Br6FeMn (R3) was studied in rev-vdW-DF2, where its magnetic moment per atom equals 0.12 Bohr magnetons per atom.

S2Ti (P-3m1) (uniaxial [1-100] strain of -2.4%) was studied in AM05, where its computed bandgap energy equals 0.00 eV. In the lab, S2Ti (P-3m1) shows a band gap of 0.3 eV (give or take 0.1, an indirect gap, at an unstated temperature, by angle-resolved photoemission, on a nearly stoichiometric sample).

MoN3Ti2 (I4/mmm) was studied in DFT (PBE), where its atomic volume equals 9.8 Å³/atom.

Within MEAM (force field), alpha-Mg (biaxial ε_∥ = +3%, (10-10) plane) is found to have an atomic volume of 24.1 Å³/atom. In experiments on unstrained Mg (P63/mmc), the volume is 23.79 Å³/atom (diffraction).